stannite Cu2CdSnS4 (space group I-42m), Er substituting for Cd, 1 in 4 / DFT-PBEsol / cell parameter a: 5.584 Å / c lattice constant: 10.77 Å / mean distance between the dopant and its 4 nearest neighbours: 2.627 Å / volume change per atom: 1.401 %
LaRuCo2 (space group R3m), (11-20) surface, 8.3 Å film / AM05 (remark: doubtful: it includes the strain energy of another functional's geometry) / γ_surf: 2.03 J m⁻²
La3PdGa3Ge2(10-10) slab (space group P-62m), 6.3 Å thin film / hybrid DFT (HSE06) / work function Φ: 2.74 eV
Y3ScC2Se2(11-20) slab (space group P3m1), 7.3 Å thin film / HISS / calculated energy gap: 1.98 eV
MnPtCuAl (space group F-43m), (110) surface, 4.2 Å film / DFT-PBEsol (remark: doubtful) / DOS within ~0.2 eV of E_F: 0.585 states/eV per atom / spin polarization around the Fermi energy: -33.97 %
BaSr2CaO4 (space group P4/mmm) / DFT (LDA) / bulk modulus B_0: 101 GPa
lautite (CuAsS), Cl_S, substitution level 1/8 / DFT (r2SCAN) / cell parameter a: 11.50 Å / unit-cell parameter b: 3.741 Å / c lattice constant: 5.472 Å / mean distance between the dopant and its 4 nearest neighbours: 2.545 Å / volume change per atom: 1.798 %
YbMgSn (space group P31m), Yb_Mg^{×}, relative to the pure elements, supercell of 27 atoms / DFT (r2SCAN) (remark: doubtful) / E_form: 0.14 eV
MnPd11 (space group Immm), Cu substituting for Pd (site 2 of 5), 1 in 33 / SevenNet-0 (machine-learned potential) (remark: not the ground state) / ΔE_sub: -0.05 eV
Hf6CuZn5 (space group C2/m), neutral Hf-on-Zn antisite (site 3 of 3), 24-atom cell, from the pure elements / DFT-PBEsol / E_form: 1.39 eV
ordered In0.5Ga0.5As(110) slab (space group I-42d), 8.3 Å thin film / DFT (r2SCAN) / E_vac − E_CBM: 3.81 eV
Sn2Si5Ge7 (space group P1), neutral Si-on-Sn antisite (site 1 of 2), 28-atom cell / vdW-DF3-opt1 / calculated largest gap near E_F: 0.321 eV / calculated energy gap between occupied and unoccupied states: 0.321 eV
Y2RuNiGa4 (space group Amm2) / optPBE-vdW / DOS within ~0.4 eV of E_F: 0.628 states/eV per atom
MgLaRhSi2 (space group I-4m2), Sn substituting for Si, 1 in 10 / optB88-vdW (remark: doubtful: it includes the strain energy of another functional's geometry) / ΔE_sub: 0.61 eV
Ga5AlN6 (space group Pmm2), V_Al^{×}, 48 atoms per supercell / DFT (r2SCAN) / total magnetic moment per cell: 3 Bohr magnetons / maximum atom-resolved spin moment: 0.564 Bohr magnetons
Sr2Pd2Ag (space group P4/mbm) / DFT-PBEsol / DOS within ~0.4 eV of E_F: 0.448 states/eV per atom
MgRh2Al (space group P4/mmm) / PET-OMAD-S (machine-learned potential) / lowest optical-branch frequency at the BZ center (negative for an imaginary mode): 135.6 cm^-1
Cd3ZnSSe3 (space group Pm), V_Se^{×} (site 1 of 3), 32 atoms per supercell / r2SCAN0 / calculated largest gap near E_F: 2.961 eV / calculated energy gap between occupied and unoccupied states: 2.961 eV
Au3InGaSb (space group P21/m) / hybrid DFT (HSE06) (remark: doubtful: it includes the strain energy of another functional's geometry) / formation energy per atom: -0.12 eV atom⁻¹
CsKO2 (space group C2/c), neutral K vacancy, 32-atom cell / DFT-PBEsol / total magnetic moment per cell: 0.999 Bohr magnetons
Y5SiSe5(100) slab (space group C2/m), 18.2 Å thin film / MS-B86bl / DOS within ~0.2 eV of E_F: 0.290 states/eV per atom
Sb2Se2Te (space group R-3m), Ge_Te, substitution level 1/7 / HSE06+D3(BJ) (remark: doubtful: the k-mesh, or the interpolation on it, may be too coarse) / calculated largest gap near E_F: 0.491 eV
CaPbS2 (space group P4/mmm) / DFT-PBEsol / arithmetic mean of the Voigt and Reuss shear moduli: 33.81 GPa / VRH Young's modulus: 85.41 GPa / elastic constant C11: 104.7 GPa / elastic constant C12: 54.26 GPa / elastic constant C13: 19.69 GPa / elastic constant C33: 143.6 GPa
clinopyroxene MgGeO3 (space group C2/c), Mo_Ge, substitution level 1/8 / vdW-DF-cx / calculated largest gap near E_F: 2.271 eV / calculated energy gap between occupied and unoccupied states: 0.064 eV; vs experimental value: undoped MgGeO3 (Pbca): optical gap = 5.68 eV (polycrystal, 295 K, diffuse reflectance)
InTeS2(11-20) slab (space group R-3m), 13.2 Å thin film / DFT (r2SCAN) / DOS within ~0.2 eV of E_F: 0.251 states/eV per atom
Y2MnSe4 (space group Fd-3m) / DFT-PBEsol / maximum atom-resolved spin moment: 4.228 Bohr magnetons
Ni3Si (space group Pm-3m) / optB86b-vdW / DOS within ~0.4 eV of E_F: 0.636 states/eV per atom
VW2Fe4Ga (space group Pmmm) / PET-OMat-S (machine-learned potential) / formation energy per atom: 0.02 eV atom⁻¹
Ca2NH (space group Fd-3m) / MS2 / formation energy per atom: -0.86 eV atom⁻¹
FeAlO4 (space group I4_1md) / DFT (r2SCAN) (remark: not the ground state) / maximum atom-resolved spin moment: 2.272 Bohr magnetons
InSb3SeTe5 (space group R3m), Se_Sb^{×} (site 3 of 3), relative to the pure elements, supercell of 40 atoms / mBEEF (remark: doubtful: it includes the strain energy of another functional's geometry) / E_form: 1.18 eV
CsCl-type VRu, Ca_V, 25% Ca doping / TM / DOS within ~0.4 eV of E_F: 0.975 states/eV per atom